Q: What does DFT (PBEsol) give for ScGaN$_{2}$ [R$\bar{3}$m] (uniaxial strain ε = -1.5% along [11$\bar{2}$0]) (remark: doubtful)?
A: The electron band mass is 0.48 m_0.

Task: estimate the MACE-MPA-0 (machine-learned potential) result for YAlO3 [R3].
Answer: ΔH$_{f}$ -3.24 eV/atom
As measured, YAlO3 (perovskite, Pnma) has a formation enthalpy of -3.7589 eV/atom (298 K).

Task: estimate the PW91 result for BaHfSiCl [R3m] (remark: doubtful: it includes the strain energy of another functional's geometry).
Answer: ΔH$_{f}$ -0.75 eV/atom

Q: What does MACE-MPA-0 (machine-learned potential) give for NbGeC2 [P3m1]?
A: The average volume per atom is 13.1 Å³/atom.

Q: What does WC give for Ca$_{3}$AsTaO$_{7}$ [I4mm] (remark: doubtful)?
A: The density of electronic states g(E) within roughly 0.4 eV on either side of the Fermi level is 0.054 states/eV per atom.

Task: estimate the DFT (PBEsol) result for vacancy-ordered double perovskite cesium chlorostannate [Fm$\bar{3}$m] (under biaxial strain of -3% in the (001) plane).
Answer: energy difference ΔE with respect to the unstrained lattice 3.790 meV per atom and ⟨σ$_{∥}$⟩ (tension positive) -0.695 GPa

Task: estimate the DFT (PBE) result for Cr2B2C [Cmcm].
Answer: total magnetic moment per atom 0.00 μB per atom

Task: estimate the DFT (PBE) result for theta-aluminum(III) oxide [C2/m] (under biaxial strain of +1.5% in the (001) plane).
Answer: length of lattice vector a 12.11 Å, b-axis lattice constant 2.984 Å, cell parameter along the c axis 5.634 Å, D$_{calc}$ 3.433 g/cm³, average nearest-neighbor distance 1.809 Å and minimum first-shell coordination distance d$_{min}$ of Al 1.772 Å
Measurements on Al2O3 (C2/m) find a = 11.795, b = 2.91, c = 5.621 Å (powder, diffraction structure refinement, on the paper's own axes). Measurements on unstrained Al2O3 (θ, monoclinic, C2/m) find a density of 3.56 g/cm³.

Task: estimate the DFT (PBEsol) result for rubidium silicofluoride [Fm$\bar{3}$m] (uniaxial strain ε = -0.5% along [111]) (remark: without LO-TO splitting).
Answer: highest-frequency Γ mode without LO–TO splitting 713 cm-1
Measurements on unstrained Rb2SiF6 (Fm-3m) find a highest zone-centre phonon of 732 cm⁻¹ (powder, infrared absorption in Nujol mull).

Q: What does DFT (PBEsol) give for KPb$_{2}$PCl$_{2}$ [P$\bar{6}$m2] (external pressure of 4 GPa)?
A: The lowest ω$_{opt}$(Γ) (< 0 if imaginary) is 52.35 cm-1.

Task: estimate the DFT (r2SCAN) result for NbZr$_{2}$TiSi$_{8}$ [Amm2].
Answer: average volume per atom 15.6 Å³/atom

Task: estimate the DFT (PBEsol) result for a 2D form of Sn$_{2}$SeTe (+1% in-plane biaxial strain).
Answer: energy difference ΔE with respect to the unstrained lattice 2.211 meV per atom and average in-plane stress (tensile positive) 0.746 N/m

Q: What does DFT (PBEsol) give for SrTi$_{2}$ZrO$_{6}$ [P4/mmm] (external pressure of 8 GPa)?
A: The length of lattice vector a is 3.809 Å, the cell parameter along the c axis is 7.562 Å, the D$_{calc}$ is 5.610 g/cm³, the average nearest-neighbor distance is 2.037 Å, the minimum first-shell coordination distance d$_{min}$ of Sr is 2.693 Å and the maximum first-shell bond length around strontium is 2.824 Å.

Task: estimate the DFT (PBEsol) result for HfZrGe$_{2}$O$_{8}$ [I$\bar{4}$] (under biaxial strain of -1% in the (001) plane).
Answer: theoretical minimum vertical band gap 4.203 eV

Task: estimate the PBE+D3(BJ) result for Hf2Mo2Se5Te3 [P3m1].
Answer: average volume per atom 23.3 Å³/atom

Task: estimate the r2SCAN+rVV10 result for Sb$_{2}$CoAlO$_{6}$ [Pmm2].
Answer: theoretical band-gap energy 0.63 eV

Q: What does hybrid DFT (HSE06) give for stannite-type Cu$_{2}$CdSiTe$_{4}$ (external pressure of 2 GPa)?
A: The theoretical minimum vertical band gap is 1.366 eV.

Q: What does DFT (PBEsol) give for delta′-niobium(III) nitride?
A: The average volume per atom is 10.6 Å³/atom.
Experiment gives NbN (P63/mmc) a volume of 10.55 Å³/atom (diffraction).

Task: estimate the PET-OMat-S (machine-learned potential) result for Mn$_{3}$RhN [Pm$\bar{3}$m] (external pressure of 3 GPa).
Answer: lowest ω$_{opt}$(Γ) (< 0 if imaginary) 118.3 cm-1

Q: What does DFT-LDA give for Cu$_{2}$AlGaO$_{4}$ [P$\bar{3}$m1]?
A: The lowest ω$_{opt}$(Γ) (< 0 if imaginary) is 67.19 cm-1.

Task: estimate the DFT (PBEsol) result for a sheet of BN.
Answer: length of lattice vector a 2.504 Å, average nearest-neighbor distance 1.445 Å, thickness between the outermost atoms 0.000 Å, minimum first-shell coordination distance d$_{min}$ of B 1.445 Å and maximum first-shell bond length around boron 1.445 Å

Q: What does revPBE give for β-PdCu (external pressure of 6 GPa)?
A: The theoretical band-gap energy is 0.00 eV.
Experimentally, PdCu (Pm-3m) at ambient pressure has a band gap of 0 eV (metallic, no gap).

Q: What does DFT (PBEsol) give for PbCuO2 [P4/mmm]?
A: The elastic stiffness c13 is 77.86 GPa, the elastic stiffness c33 is 135.2 GPa, the elastic stiffness c44 is 37.67 GPa, the Hill-averaged Poisson ratio is 0.325, the polycrystalline longitudinal elastic wave velocity v$_{l}$ is 4.510 km/s and the transverse sound velocity v$_{t}$ of the polycrystalline aggregate is 2.298 km/s.

Q: What does PET-OMAD-S (machine-learned potential) give for Ge$_{5}$SnN$_{8}$ [Pm] (remark: without LO-TO splitting)?
A: The highest-frequency Γ mode without LO–TO splitting is 901 cm-1.